Computed values

Crystal	Space group	System	Method	Remark	Result	experiment
chalcopyrite CdSiAs2	-	-	PET-OMAD-S (machine-learned potential)	-	bulk modulus 65 GPa	-
monoclinic GeS2	P21/c, no. 14	-	HSE06+D3(BJ)	-	calculated band gap 3.31 eV	GeS2 (phase not stated): band gap 3.4 eV
rhombohedral Ga2Al3PBi4	R3m, no. 160	-	DFT (r2SCAN)	-	lowest optical phonon at the zone centre (negative if imaginary) 27.57 cm⁻¹	-
orthorhombic Bi2Te3	Pnma, no. 62	-	rVV10	-	highest zone-centre vibration of the computed cell 132.6 cm⁻¹	-
tetragonal VMo	P4/nmm, no. 129	-	DFT-PBEsol	-	density of states within about 0.2 eV of the Fermi level 0.707 states/eV per atom; mean Fermi velocity 5.810 10⁵ m/s; shear modulus (Hill average) 89.98 GPa; Young's modulus (Hill average) 239.9 GPa; elastic constant C11 425.1 GPa; elastic constant C12 143.5 GPa	-
tetragonal CaAu2Ge2	I4/mmm, no. 139	-	DFT-PBEsol	-	lowest optical phonon at the zone centre (negative if imaginary) -27.29 cm⁻¹	-
MnPtBr6	R-3	-	hybrid DFT (HSE06)	not the ground state	mean electron mass 0.84 electron masses	-
Sn2Si3Ge3	Cm	-	hybrid DFT (HSE06)	-	energy of formation 0.07 eV per atom	-
rhombohedral SrCaSSe	R3m, no. 160	-	hybrid DFT (HSE06)	-	volume 26.9 Å³ per atom	-
NbRh	P4/mmm	+3.6% shear strain between [100] and [001]	vdW-DF-cx	-	lowest optical phonon at the zone centre (negative if imaginary) 146.8 cm⁻¹	-
cubic RuSe2	-	-	DFT (r2SCAN)	-	longitudinal speed of sound in a polycrystal 5.963 km/s; transverse speed of sound in a polycrystal 3.574 km/s; elastic Debye temperature 451.4 K	-
tetragonal In4GaAl3Sb8	P-4m2, no. 115	-	DFT (r2SCAN)	-	hole mass (harmonic mean over directions) 0.103 m_e	-
CaMn2As2	P-3m1	+1% biaxial strain in the (0001) plane	DFT (r2SCAN)	not the ground state	lattice constant a 4.328 Å; lattice constant c 7.024 Å; density 4.369 g/cm³; mean distance to the nearest neighbour 2.711 Å; shortest distance from Mn to its first shell of neighbours 2.621 Å; longest distance from Mn to its first shell of neighbours 2.666 Å	unstrained CaMn2As2 (trigonal CaAl2Si2-type, P-3m1): a = 4.238, c = 7.033 Å (300 K, hexagonal setting, powder XRD Rietveld)
orthorhombic Sc2Mn2Ni3Ru	Fmmm, no. 69	-	PBEsol+DMFT	-	largest lasting moment of a d shell in the paramagnet 3.617 μB; largest instantaneous moment of a d shell 3.759 μB	-
rhombohedral Ga7Sb5As2	R3m, no. 160	-	DFT (r2SCAN)	without LO-TO splitting	top optical phonon 255 cm⁻¹	-
triclinic ZnSbP	P1, no. 1	-	DFT-PBEsol	-	volume 22.1 Å³ per atom	-
tetragonal ZrMoN	P4/nmm, no. 129	at 16 GPa	MN15-L	-	calculated band gap 0.00 eV	-
monoclinic CsRbK2Au2Sb2	Pm, no. 6	-1% biaxial strain in the (001) plane	PBE0	-	calculated band gap 2.18 eV	-
tetragonal BaSrPt	I4mm, no. 107	-	DFT-PBEsol	-	density of states within about 0.2 eV of the Fermi level 0.634 states/eV per atom; shear modulus (Hill average) 11.96 GPa; Young's modulus (Hill average) 31.09 GPa; elastic constant C11 64.29 GPa; elastic constant C12 14.62 GPa; elastic constant C13 12.15 GPa	-
tetragonal Cs2ZnF5	P4/mmm, no. 123	-	optB88-vdW	-	volume 21.0 Å³ per atom	-
hexagonal BaNi	P63/mmc, no. 194	-	v2-sregTM	-	density of states within about 0.2 eV of the Fermi level 0.803 states/eV per atom	-
orthorhombic Ga2SeTe2	Imm2, no. 44	+2% biaxial strain in the (001) plane	DFT-PBEsol	-	energy relative to the unstrained cell 4.479 meV/atom; mean in-plane stress, positive in tension 1.192 GPa	-
monoclinic BaSe2Te	Cc, no. 9	-	hybrid DFT (HSE06)	doubtful: it relaxed to a cell whose proportions differ from the given one's by over 8%	calculated band gap 2.27 eV	-
tetragonal SrAg2S2	I41/amd, no. 141	+2% uniaxial strain along [110]	DFT-PBEsol	-	calculated smallest direct gap 1.801 eV	-